Q: What does LDA give for AlB₂N₃ in P6₃mc ((0001)-plane biaxial strain: -0.5%) (remark: without LO-TO splitting)?
A: The top zone-centre optical mode is 1258 1/cm.

Task: estimate the r2SCAN+rVV10 result for Al₃B₅N₈ in Amm2.
Answer: computed E_gap 2.98 eV

Task: estimate the PET-OMAD-S+D3(BJ) (machine-learned potential) result for a nanosheet of ordered In₀.₅Ga₀.₅S.
Answer: lowest Γ-point phonon frequency excluding acoustic modes (imaginary reported as negative) 51.27 1/cm

Q: What does SevenNet-l3i5 (machine-learned potential) give for Zr₃Mo₂AlN₆ in P3m1?
A: The V/N is 11.2 Å³ per atom.

Measurements on unstrained PtO2 (α, P-3m1) find a highest zone-centre phonon of 560 cm⁻¹ (Eg, highest of Raman-active modes only, Raman scattering).
Task: estimate the rVV10 result for CdI2-type PtO₂ ((0001)-plane biaxial strain: +3.6%) (remark: without LO-TO splitting).
Answer: top zone-centre optical mode 498 1/cm

Task: estimate the GGA-PBEsol result for ScInGa₂O₆ in R3 (R3 configuration, 54% heteroatomic pairs).
Answer: unit-cell parameter a 5.218 Å, c-axis length 13.91 Å, mass per unit volume 6.001 g/cm^3 and ⟨d_NN⟩ 2.005 Å

Measurements on GaP (F-43m) find a formation enthalpy of -100 kJ/mol (298 K, thermochemical tables).
Task: estimate the PBE+D3(BJ) result for zinc-blende GaP in F-43m.
Answer: ΔE_f -0.45 eV atom⁻¹

Task: estimate the GGA-PBEsol result for ordered CdSe₀.₅Te₀.₅ in R3m.
Answer: ΔE_f -0.46 eV atom⁻¹

Task: estimate the GGA-PBE result for MnB₂ZrO₆ in R3̄.
Answer: effective mass of electrons 1.50 mₑ

Task: estimate the rSCAN result for ordered Hf₀.₅Ti₀.₅O₂ in Pmmm (+1.5% uniaxial deformation along [010], cell otherwise fixed).
Answer: hole conductivity effective mass (directional harmonic mean) 2.253 mₑ, strain energy per atom 3.492 meV atom⁻¹ and tension-positive uniaxial stress 6.840 GPa

Task: estimate the GGA-PBEsol result for NbMoN2 in P-3m1 (-1% uniaxial strain along [0001]).
Answer: unit-cell parameter a 2.872 Å, c-axis length 5.659 Å, mass per unit volume 8.906 g/cm^3, ⟨d_NN⟩ 2.170 Å, minimum first-shell distance around Nb 2.199 Å and maximum distance from Nb to its first-shell neighbors 2.199 Å

Task: estimate the GGA-PBEsol result for LaTl₃ in Pm3̄m (same cell size and shape as LaIn₃).
Answer: density of states N(E) averaged over approximately E_F ± 0.2 eV 0.497 states/eV per atom, shear modulus (VRH average) 30.63 GPa, E_VRH 80.39 GPa, elastic tensor component C11 102.9 GPa, elastic tensor component C12 55.56 GPa and elastic tensor component C44 36.40 GPa